Simulation summary

- 2H-tungsten diselenide, at the r2SCAN+rVV10 geometry: LC-ωPBE calculated least direct gap 5.68 eV [expt.: smallest direct gap = 1.69 eV (0 K, reflectance of the A exciton)]